Calculated properties

orthorhombic NbWS$_2$Se$_2$ (Pmm2, orthorhombic); GFN1-xTB (tight binding); density of states within about 0.4 eV of the Fermi level 0.535 states/eV per atom
WC-type niobium(III) nitride, neutral oxygen interstitial defect, 36-atom host supercell, Nb-rich regime; GGA-PBE; formation energy 0.51 eV
tetragonal Ti-Co compound TiCo (P4/mmm, tetragonal); MEAM (force field); shear modulus (Hill average) 110.5 GPa; Young's modulus (Hill average) 274.3 GPa; Poisson's ratio (Hill average) 0.241; longitudinal speed of sound in a polycrystal 6.747 km/s; transverse speed of sound in a polycrystal 3.942 km/s; elastic Debye temperature 561.3 K; vs observed: TiCo (Pm-3m): shear modulus 54 GPa, Young's modulus 143 GPa, Debye temperature 400 K (from elastic constants, quoted from Siethoff)
(010) orthorhombic caesium lead bromide surface, film thickness 4.5 Å; GGA-PBEsol; ionization energy 6.35 eV; vs observed: CsPbBr3 (orthorhombic perovskite, Pnma): ionisation energy 6.53 eV (film, UPS with fitted band onset)
(110) rock-salt lead monosulfide surface, film thickness 8.5 Å; HSE; calculated band gap 2.09 eV; vs observed: bulk PbS (cubic, Fm-3m): band gap 0.41 eV (298 K)
(11$\bar{2}$0) ilmenite-type magnesium metastannate surface, film thickness 10.6 Å; GGA-PBE; ionization energy 6.80 eV
orthorhombic cobalt platinum silicide CoPtSi$_2$ (Pmn2$_1$, orthorhombic); GGA-PBEsol; lattice constant a 3.421 Å; lattice constant b 5.246 Å; lattice constant c 5.872 Å; density 9.775 g/cm³; mean distance to the nearest neighbour 2.318 Å; shortest distance between two atoms 2.309 Å
bct elemental silicon (I4/mmm, tetragonal); r²SCAN; mean electron effective mass 0.37 m_e; vs observed: Si (phase not stated): electron mass 0.19 m_e (smallest effective mass)